First-principles data

Crystal; Space group; System; Theory; Result; measured
ordered Cs0.5K0.5S; Imm2; -; AM05; V/N 37.5 Å³/atom; -
TaVTi4Ga2; I4/mmm; +1% biaxial strain in the (001) plane; v2-sregTM; calculated energy gap 0.00 eV; -
Ba2Br5; Ibam; -; optB88-vdW; E_f -2.31 eV per atom; -
V4Ru6ZnIn; I4/mmm; -; SG4; V/N 13.7 Å³/atom; -
wurtzite gallium phosphide; P63mc; +1.2% biaxial strain in the (10-10) plane; HSE; calculated minimum vertical band gap 2.177 eV; GaP (P63mc): band gap = 2.19 eV (nanostructure, film, 10 K, photoluminescence excitation)
Pb3Hg2Se3Te2; Cm; -; GGA-PBEsol; "mass density 8.837 g/cc; nearest-neighbor distance averaged over all atoms 2.894 Å; lattice parameter along the a axis 30.31 Å; unit-cell edge length b 4.375 Å; c-axis lattice parameter 4.337 Å; conventional unit-cell parameter β 98.14 °"; -
In2NSb; P3m1; -; GAM; V/N 25.1 Å³/atom; -
Hf2Ta3Pt; R-3m; -; PET-OMat-S (machine-learned potential); bulk elastic modulus 161 GPa; -